Calculated properties

Compound, Symmetry, Theory, Remark, Formation enthalpy [eV per atom], measured
GaZr4C2P, "P-6m2, hexagonal", HSE06, -, -1.06, -
Ga2AgZr, "P4/mmm, tetragonal", SevenNet-l3i5 (machine-learned potential), -, -0.39, -
Si3Te4, "R-3m, rhombohedral", PET-OMat-S (machine-learned potential), doubtful: it includes the strain energy of another functional's geometry, 0.10, -
rock-salt BeS, -, rVV10, -, -0.60, "BeS (F-43m): formation enthalpy = -233 kJ/mol (298 K, thermochemical tables)"